First-principles data

optPBE-vdW run on ordered Sn0.4Ge0.6 (I41) finished: density of states within about 0.4 eV of the Fermi level = 0.065 states/eV per atom
r2SCAN run on ZnAg3La4 (P4/mmm), In replacing Zn, site fraction 1/4 finished: substitution energy = -0.57 eV
BEEF-vdW run on CaCrNiAs2 (I-4m2), W substituting for Cr, 1 in 5 finished: density of states within about 0.4 eV of the Fermi level = 0.541 states/eV per atom, spin polarisation near the Fermi level = 34.24 %, net spin moment of the cell = 9.747 μB, largest spin moment on one atom = 2.511 μB
PET-OMAD-S (machine-learned potential) run on CuRhScSi2 (I-4m2) (remark: without LO-TO splitting) finished: highest zone-center phonon = 499 cm-1
r2SCAN run on Sc2Ba2O5 (Pbam), Pb replacing Ba, site fraction 1/8 finished: substitution energy = 4.00 eV
r2SCAN run on YHfCoAs2 (P63mc) finished: lattice constant a = 4.037 Å, lattice constant c = 13.25 Å, density = 8.453 g/cm³, mean distance to the nearest neighbour = 2.555 Å, shortest distance between two atoms = 2.423 Å
HSE06 run on Ti4Nb3VN8 (Cm), Zr substituting for Ti (site 3 of 4), 1 in 12 finished: substitution energy = 0.28 eV
PBEsol run on MgHg2S3 (Cmc21) finished: formation energy = -0.58 eV/atom
r2SCAN run on Cd2SnGeAs4 (I-42m), (100) surface, 5.9 Å film finished: ionization potential = 5.28 eV
LDA run on cubic barium fluoride, neutral H interstitial defect, 24-atom simulation cell finished: net spin moment of the cell = 1 μB, largest spin moment on one atom = 0.608 μB
optB88-vdW run on HfSc4Mg3 (110) surface (P4/mmm), 9.1 Å thin film finished: work function = 3.46 eV
TPSS run on Al3NiPt (P3m1), Ir replacing Pt, site fraction 1/6 (remark: doubtful: it includes the strain energy of another functional's geometry) finished: substitution energy = 0.35 eV
r²SCAN+D4 run on MgHg3Se2Te2 (Cmm2), neutral Hg interstitial, 32-atom cell, from the pure elements (remark: doubtful) finished: formation energy = 1.44 eV
MS-PBEl run on Cu3RhMg4 (P4/mmm), Fe replacing Rh, site fraction 1/4 (remark: doubtful: it includes the strain energy of another functional's geometry) finished: substitution energy = 1.78 eV
r²SCAN+rVV10 run on RhSi3As2 (P1), Ru replacing Rh (site 1 of 2), site fraction 1/6 finished: substitution energy = 1.15 eV
PET-OMat-S (machine-learned potential) run on Ni3CoFe (P3m1) finished: bulk modulus = 160 GPa
PBEsol run on Cu3SbS4 (P-43m) finished: formation energy = -0.26 eV/atom [lab value: Cu3SbS4 (I-42m): formation enthalpy = -248 kJ/mol (powder, 298 K, EMF)]
r2SCAN run on Rb4GaI5 (I4) finished: hole mass (harmonic mean over directions) = 1.961 m_e
PBEsol run on Al2Cu3NiHf2 (11-20) surface (P3m1), 10.4 Å thin film finished: surface energy = 2.15 J/m2
PBEsol run on Be2MgTe3 (010) surface (Cc), 18.9 Å thin film finished: surface energy = 0.43 J/m2
HISS run on NbCuK2Se4 (010) surface (Fddd), 16.7 Å thin film finished: calculated band gap = 2.25 eV
r2SCAN run on In3AuCo (11-20) surface (P3m1), 4.5 Å thin film finished: surface energy = 0.86 J/m2
HSE06 run on Al2CoRh (110) surface (Fm-3m), 4.1 Å thin film finished: calculated band gap = 0.00 eV
PBEsol run on Nb2Pd (P4/nmm), Cu substituting for Pd, 1 in 8 finished: substitution energy = 0.72 eV